First-principles data

compound, space group, theory, bulk modulus [GPa], experiment
NbWSSe3, P3m1, PBE+D3(BJ), 56, -
ordered ZnSe₀.₅Te₀.₅, P3m1, MACE-MPA-0 (machine-learned potential), 49, -
VW₂Si₆, Immm, MACE-MPA-0 (machine-learned potential), 266, -
Au, Fm-3m, PET-OMat-S (machine-learned potential), 131, "bulk modulus = 167 GPa (fcc, ultrasonic)"